{"compound": "W2Mo2S5Se3", "space_group": "P3m1", "method": "PBE+D3(BJ)", "calculated smallest direct gap [eV]": 0.443}
{"compound": "Ge7Sn", "space_group": "P3m1", "system": "+3% biaxial strain in the (0001) plane", "method": "GFN1-xTB (tight binding)", "strain energy per atom [meV/atom]": 15.41, "mean biaxial stress (tension positive) [GPa]": 3.191}
{"compound": "AlIn3NSb3", "space_group": "R3m", "method": "PET-OMat-S+D3(BJ) (machine-learned potential)", "lowest zone-center optical phonon frequency (negative if imaginary) [1/cm]": 42.25}
{"compound": "SnWO5", "space_group": "Pmn21", "system": "uniaxially strained by -3.6% along [001], zero transverse strain", "method": "DFT (PBEsol)", "mean nearest-neighbor separation [angstrom]": 1.871, "shortest bond length from O to its first coordination sphere [angstrom]": 1.773, "maximum first-shell bond length around oxygen [angstrom]": 2.032}
{"compound": "Ba3HfZr2O9", "space_group": "Cmmm", "method": "DFT (LDA)", "remark": "doubtful", "hole eff. mass (directional harmonic avg.) [m₀]": 1.158}
{"compound": "Ga3Al3AsP5", "space_group": "P1", "method": "GFN1-xTB (tight binding)", "mean atomic volume [Å³/atom]": 22.0}
{"compound": "Mg3ZnO4", "space_group": "Pm-3m", "method": "PBE+D3(BJ)", "mean atomic volume [Å³/atom]": 9.5}
{"compound": "PtPdSi", "space_group": "P3m1", "system": "same cell size and shape as PtNiSi", "method": "vdW-DF2", "calculated electronic band gap [eV]": 0.00}
{"compound": "zincblende GaN", "space_group": "F-43m", "system": "uniaxial strain ε = +1.5% along [001]", "experiment": "unstrained GaN (P63mc): volume = 11.52 Å³/atom (diffraction)", "method": "r2SCAN+D3(BJ)", "mean atomic volume [Å³/atom]": 11.6}
{"compound": "Sc4RuZnGa2", "space_group": "R-3m", "system": "-1.5% uniaxial strain along [0001]", "method": "DFT (PBEsol)", "density of states within about 0.2 eV of the Fermi energy [states/eV per atom]": 0.478, "strain energy per atom [meV/atom]": 2.625, "uniaxial stress (+ tensile, − compressive) [GPa]": -3.158}
{"compound": "GaAl4BN6", "space_group": "Cm", "system": "external pressure of 9 GPa", "method": "DFT (PBE)", "electron effective mass m* [m₀]": 0.38}
{"compound": "InAlN2", "space_group": "P3m1", "system": "+1.2% shear strain between [1-100] and [0001]", "experiment": "Al0.5In0.5N (alloy, wurtzite, P63mc): optical gap = 2.56 eV (film, sputtered on sapphire, degenerate n-type 10^20-10^21 cm-3, Burstein-Moss shifted)", "method": "HSE06@PBE", "calculated electronic band gap [eV]": 1.24}
{"compound": "Mn2PdSSe2", "space_group": "P3m1", "method": "DFT (PBE)", "density of states within about 0.2 eV of the Fermi energy [states/eV per atom]": 0.324, "spin polarization near the Fermi level [%]": 66.56, "largest local spin magnetic moment μ_spin [μB]": 3.864}
{"compound": "SbBiSe2Te", "space_group": "R3m", "method": "DFT (LDA)", "formation energy per atom [eV per atom]": -0.26}
{"compound": "IrMoO5", "space_group": "Amm2", "system": "(001) biaxial strain, ε = +3.6%", "method": "DFT (PBEsol)", "density of states within about 0.2 eV of the Fermi energy [states/eV per atom]": 0.330, "strain energy per atom [meV/atom]": 51.13, "mean biaxial stress (tension positive) [GPa]": 16.75}
{"compound": "W3Ni", "space_group": "Pm-3m", "method": "EAM (force field)", "shear modulus (VRH average) [GPa]": 44.98, "E_VRH [GPa]": 123.0, "stiffness matrix element C11 [GPa]": 177.0, "stiffness matrix element C12 [GPa]": 143.5, "stiffness matrix element C44 [GPa]": 84.83, "Poisson's ratio (Voigt–Reuss–Hill average)": 0.367}
{"compound": "VN", "space_group": "P-62m", "experiment": "VN (Fm-3m): formation enthalpy = -52 kcal/mol (298 K)", "method": "DFT (LDA)", "remark": "doubtful: it includes the strain energy of another functional's geometry", "formation energy per atom [eV per atom]": -1.63}
{"compound": "Sc2Ti2O7", "space_group": "C2/m", "system": "-0.75% uniaxial strain along [100]", "method": "DFT (PBEsol)", "remark": "without LO-TO splitting", "highest Γ-point phonon frequency [1/cm]": 877}
{"compound": "Li2CaSiO4", "space_group": "I-42m", "system": "external pressure of 10 GPa", "method": "DFT (PBEsol)", "electron effective mass m* [m₀]": 0.52}
{"compound": "antiferrodistortive SrTiO3", "system": "(001) biaxial strain, ε = -2%", "experiment": "unstrained SrTiO3 (I4/mcm): band gap = 3.2 eV (single crystal, 4.2 K, spectroscopic ellipsometry)", "method": "AM05+U", "calculated smallest direct gap [eV]": 2.450}
{"compound": "SrZnAsI", "space_group": "Pmm2", "method": "MACE-MPA-0 (machine-learned potential)", "remark": "doubtful: it relaxed to a cell whose proportions differ from the given one's by over 8%", "mean atomic volume [Å³/atom]": 39.7}
{"compound": "CuPt-ordered Ga2PAs", "method": "MACE-MPA-0+D3(BJ) (machine-learned potential)", "bulk elastic modulus [GPa]": 81}
{"compound": "Mo3ReSe8", "space_group": "Pmm2", "method": "PET-MAD-S 1.6 (machine-learned potential)", "remark": "doubtful: it includes the strain energy of another functional's geometry", "formation energy per atom [eV per atom]": -0.61}
{"compound": "Rb2Ca2Cl5Br", "space_group": "Cmmm", "method": "rev-vdW-DF2", "shear modulus (VRH average) [GPa]": 14.01, "E_VRH [GPa]": 35.59, "Poisson's ratio (Voigt–Reuss–Hill average)": 0.270, "longitudinal sound speed in the polycrystalline material [km/s]": 4.088, "polycrystalline shear wave velocity [km/s]": 2.294}